DFT results

NbPd (space group C2/m, monoclinic), (1 0 0) face, 18.1 Å film by WC (remark: doubtful: it includes the strain energy of another functional's geometry) => surface energy σ 2.01 J/m2
MgTi2Mo (space group P4/mmm, tetragonal), (1 1 0) face, 4.5 Å film by optPBE-vdW => DOS near EF (about ±0.2 eV) 1.200 states/eV per atom
CaSc4Ga5 (space group P4/mmm, tetragonal), (1 1 0) face, 9.5 Å film by DFT-PBEsol => surface energy σ 1.14 J/m2
ZrTiPd (space group I4mm), Sc substituting for Ti, 1 in 9 by DFT-r2SCAN => substitutional energy -0.11 eV
NbFe2In (space group Fm-3m), (110) surface, 8.6 Å film by HISS => net magnetization 1.18 μB/atom
Mg2Cd3STe4 (space group Cm), (010) surface, 4.5 Å film by DFT-HSE06 => calculated band gap 3.19 eV
Li2MgCl4 (space group Cmmm, orthorhombic), Zn substitutional on Mg, 1 in 4 by DFT-r2SCAN => substitutional energy 2.48 eV
RhPd4 (space group R-3m, rhombohedral), (10-11) face, 7.1 Å film by rev-vdW-DF2 => calculated band gap 0.00 eV
hexagonal Mg3BN3, Fe substitutional on Mg (4-fold site), 1 in 18 by PBEsol+SOC => net spin magnetisation per cell 4.059 μ_B, maximum spin magnetic moment on a single atom 3.277 μ_B, largest magnitude of the atomic orbital moment μL 0.273 μ_B
TaV4Mo5 (space group P4/mmm, tetragonal), (1 1 0) face, 8.7 Å film by DFT-r2SCAN => mean nearest-neighbour (NN) spacing 2.586 Å, film thickness t from the outermost nuclear positions 6.666 Å, closest atom–atom distance 2.519 Å
SrLa4Pt4 (space group I4/m, tetragonal), (1 0 0) face, 9.5 Å film by DFT-PBEsol => DOS near EF (about ±0.2 eV) 0.633 states/eV per atom
Cd4Hg3S5Se2 (space group Cm, monoclinic), Cl substitutional on Se (next to 3 Cd and 1 Hg), 1 in 6 by DFT-r2SCAN => lattice parameter along the a axis 7.340 Å, unit-cell edge length b 4.236 Å, cell parameter along the c axis 24.37 Å, avg. dopant–NN distance (4 neighbors) 2.887 Å, atomic volume change ΔΩ/Ω0 1.166 %
In2Te3 (space group R-3c, rhombohedral), (0001) face, 6.7 Å film by DFT-r2SCAN => surface energy σ 0.10 J/m2
HgZn2Se2Te (space group P3m1, trigonal) by DFT-HSE06 => calculated band gap 0.86 eV
Co2HfSi2 (space group I4/mmm, tetragonal), Cu substitutional on Co, 1 in 10 by DFT-r2SCAN => substitutional energy 1.06 eV
CaRhSi (space group P4/nmm, tetragonal), (1 0 0) face, 14.3 Å film by DFT-HSE06 => DOS near EF (about ±0.2 eV) 0.398 states/eV per atom
TiSi2 (space group P21/m, monoclinic) by DFT-PBEsol => DOS near EF (about ±0.4 eV) 0.285 states/eV per atom, shear modulus (VRH average) 115.8 GPa, Young's modulus (Voigt–Reuss–Hill average) 272.7 GPa, polycrystalline Poisson's ratio ν (Hill average) 0.178, polycrystalline longitudinal elastic wave velocity vl 8.447 km/s, polycrystalline transverse sound velocity 5.287 km/s; vs experiment: TiSi2 (Fddd): shear modulus 116.9 GPa (single crystal, Hill average of Nakamura's measured elastic constants), Poisson's ratio 0.24, longitudinal speed of sound 8.629 km/s (single crystal, Hill average of Nakamura's measured single-crystal elastic constants), transverse speed of sound 5.34 km/s (at room temperature, from the elastic constants, on a single crystal); TiSi2 (orthorhombic, Fddd): Young's modulus 255.6 GPa
BaTiF6 (space group R-3m, rhombohedral) by vdW-DF-cx => calculated minimum direct energy gap 4.769 eV
Sr4SnO6 (space group R-3c), Bi substituting for Sn, 1 in 4 by DFT-r2SCAN => net spin magnetisation per cell 1 μ_B, maximum spin magnetic moment on a single atom 0.145 μ_B
Ge2Si10H3, sheet, with Cl for the outermost H by DFT (LDA) => electron affinity 5.16 eV
Sr2Cu2Zn (space group Immm, orthorhombic), (1 0 0) face, 4.2 Å film by DFT-PBEsol => electron work function 2.55 eV
Hg8MgCdSe8Te2 (space group C2, monoclinic) by DFT-HSE06 (remark: doubtful: it includes the strain energy of another functional's geometry) => energy relative to the composition-weighted average of Hg4CdSe4Te and Hg4MgSe4Te in their Imm2 forms 0.021 meV atom⁻¹
Ta4Ga2N (space group Pbam, orthorhombic) by SevenNet-l3i5 (machine-learned potential) => enthalpy of formation -0.47 eV atom⁻¹
PdZnF4 (space group I-4, tetragonal), neutral Pd vacancy, 24-atom cell, from the pure elements by DFT-PBEsol (remark: doubtful) => defect formation energy 1.59 eV
A-type Lu2O3 (space group P-3m1, trigonal) by DFT-r2SCAN => volume per atom 12.7 Å3/atom; vs experiment: Lu2O3 (I213): volume 14.02 Å³/atom (diffraction)
Cd2HgZnS4 (space group P-4m2, tetragonal), neutral Zn on the Hg site, 32-atom cell by DFT-r2SCAN => calculated largest eigenvalue gap in the neighborhood of the Fermi level 1.246 eV, calculated energy separation between the highest filled and lowest empty states 1.246 eV
Nb4AlB (space group P4/mcc, tetragonal), (1 0 1) face, 7.7 Å film by DFT-r2SCAN => mean nearest-neighbour (NN) spacing 2.360 Å, film thickness t from the outermost nuclear positions 6.464 Å, closest atom–atom distance 1.950 Å
TiS3 (space group Cmcm, orthorhombic), sheet, 3 layers by rVV10 (remark: doubtful: the gap is so narrow that the bands may be inverted) => hole effective mass mh* harmonically averaged over directions 0.515 m0
SrAg2Zn (space group R3m), (11-20) surface, 9.1 Å film by r2SCAN+rVV10 => surface energy σ 0.93 J/m2
V5W4Ru (space group P4/mmm, tetragonal), (1 1 0) face, 8.6 Å film by DFT-PBEsol => DOS near EF (about ±0.2 eV) 0.849 states/eV per atom
KGeF3 (space group P21/m) by DFT (LDA) (remark: doubtful) => hole effective mass mh* harmonically averaged over directions 3.688 m0
Ge2SnSiO8 (space group P-1, triclinic) by DFT-PBEsol => hole effective mass mh* harmonically averaged over directions 1.337 m0, energy relative to the composition-weighted average of GeSiO4 and GeSnO4 in their P21/c forms 33.91 meV atom⁻¹